At the DFT-PBEsol level, Mo6SiGe [Pm-3] shows a longitudinal sound velocity v_l (polycrystalline) of 6.779 km/s, a transverse elastic wave velocity in the polycrystal of 3.730 km/s and an elastic Debye temperature θ_D of 506.4 K.

According to DFT-PBEsol, rocksalt LiH has a Poisson's ratio (Voigt–Reuss–Hill average) of 0.068, a longitudinal sound velocity v_l (polycrystalline) of 10.82 km/s, a transverse elastic wave velocity in the polycrystal of 7.366 km/s and an elastic Debye temperature θ_D of 1203 K. In the lab, LiH (Fm-3m) shows a Poisson's ratio of 0.089 (polycrystal, 298 K, 7Li isotope, Voigt average of single-crystal constants, ultrasound), a longitudinal speed of sound of 10.67 km/s (polycrystal, 298 K, 6Li isotope, ultrasound), a transverse speed of sound of 7.18 km/s (polycrystal, 298 K, 6Li isotope, ultrasound) and a Debye temperature of 1190 K (calorimetric, 7Li isotope, low-temperature value).

According to DFT-PBEsol, Cr [Im-3m] has a C44 of 101.4 GPa, a Poisson's ratio (Voigt–Reuss–Hill average) of 0.301, a longitudinal sound velocity v_l (polycrystalline) of 7.677 km/s, a transverse elastic wave velocity in the polycrystal of 4.093 km/s and an elastic Debye temperature θ_D of 609.9 K. Experiment gives it a C44 of 100 GPa (bcc), a Poisson's ratio of 0.21 (293 K), a longitudinal speed of sound of 6.65 km/s (polycrystal, 293 K), a transverse speed of sound of 4005 m/s (293 K) and a Debye temperature of 630 K (bcc).

According to DFT-PBEsol, zinc-blende CdS [F-43m] (-1% biaxial strain in the (111) plane) has a longitudinal sound velocity v_l (polycrystalline) of 4.221 km/s, a transverse elastic wave velocity in the polycrystal of 1.867 km/s and an elastic Debye temperature θ_D of 215.9 K. In the lab, unstrained CdS (P63mc) shows a longitudinal speed of sound of 4.5 km/s (300 K). In the lab, unstrained CdS (hexagonal, class 6mm, P63mc) shows a transverse speed of sound of 1800 m/s (piezoelectrically stiffened shear mode v4D). In the lab, unstrained CdS (wurtzite, P63mc) shows a Debye temperature of 215 K (calorimetric, low-temperature limit).

According to DFT-PBEsol, SnGeO4 [I41md] has a volume of 10.8 Å³ per atom.

At the DFT-PBEsol level, BaAlGeH [P3m1] shows a C33 of 63.19 GPa, a C44 of 43.52 GPa, a Poisson's ratio (Voigt–Reuss–Hill average) of 0.189, a longitudinal sound velocity v_l (polycrystalline) of 4.676 km/s, a transverse elastic wave velocity in the polycrystal of 2.895 km/s and an elastic Debye temperature θ_D of 346.2 K.

According to DFT-r2SCAN, AlB2-type NbB2 [P6/mmm] has a density of states within about 0.2 eV of the Fermi energy of 0.322 states/eV per atom and a Fermi-surface average of v_F of 8.589 10⁵ m/s.

At the DFT-PBE level, Au2S [Pn-3m] shows a calculated energy gap of 2.15 eV.

At the DFT (LDA) level, CaMg2N2 [P-3m1] (biaxially strained by -0.8% in the (0001) plane) shows an energy relative to the unstrained structure of 1.479 meV/atom and an average of the two in-plane principal stresses (tension taken as positive) of -2.270 GPa.

At the DFT-r2SCAN level, B2 MgAg (remark: without LO-TO splitting) shows a highest-frequency Γ mode without LO–TO splitting of 205 cm^-1.

At the DFT-PBEsol level, YHg [Pm-3m] shows a bulk modulus K of 74 GPa.

At the HSE06@PBE level, InAlN2 [P3m1] (biaxially strained by -1.6% in the (0001) plane) shows a calculated energy gap of 1.98 eV. As measured, Al0.5In0.5N (alloy, wurtzite, P63mc) has an optical gap of 2.56 eV (film, sputtered on sapphire, degenerate n-type 10^20-10^21 cm-3, Burstein-Moss shifted).

At the PET-OMAD-S (machine-learned potential) level, xenotime YPO4 shows a bulk modulus K of 143 GPa. In the lab, YPO4 (I41/amd) shows a bulk modulus of 149 GPa (zircon, 300 K, synchrotron powder XRD).

At the DFT-r2SCAN level, AuCu3-type YIn3 (biaxially strained by +1% in the (001) plane) shows a density of states within about 0.2 eV of the Fermi energy of 0.421 states/eV per atom, a Fermi-surface average of v_F of 7.601 10⁵ m/s, a polarization-averaged intraband plasma energy of 6.437 eV, a basal-plane Drude plasma energy ħω_p of 6.295 eV, a ħω_p,c of 6.713 eV and a (ρλ)_avg over directions of 11.48 10⁻¹⁶ Ω m².

According to DFT-PBEsol, BeTe [F-43m] (+0.5% uniaxial strain parallel to [111]) has a volume of 22.1 Å³ per atom.

At the PBE+D3 level, CdTe (under 4 GPa pressure) shows a hole conductivity effective mass (directional harmonic mean) of 0.175 m_0. Experimentally, CdTe (F-43m) at ambient pressure has a hole mass of 0.72 m_e.